[GGA-PBEsol] Mg₅ZnS₂Te₄ (P3m1, No. 156), under biaxial strain of +2.4% in the (0001) plane: computed electronic band gap = 1.64 eV
[r²SCAN] W₃VGeSi₇ (P4mm, No. 99): computed electronic band gap = 0.00 eV
[r²SCAN+SOC] MgZnCdGe3As6 (P1): computed electronic band gap = 0.00 eV
[HSE06+D3(BJ)] BiInSe₃ (R3m, No. 160), at 3 GPa: computed electronic band gap = 0.90 eV; vs measured: BiInSe3 (alloy, R-3m): band gap 0.85 eV (film, optical)
[r²SCAN] LaPdGe2Si (I4mm): computed electronic band gap = 0.00 eV
[r²SCAN+SOC] LuCuCd (P6₃/mmc, No. 194): computed electronic band gap = 0.00 eV
[HSE12s] SiGe9 (Cm): computed electronic band gap = 0.91 eV
[r²SCAN] ThTeF2 (Pmmn), -1.6% uniaxial strain along [001]: computed electronic band gap = 1.67 eV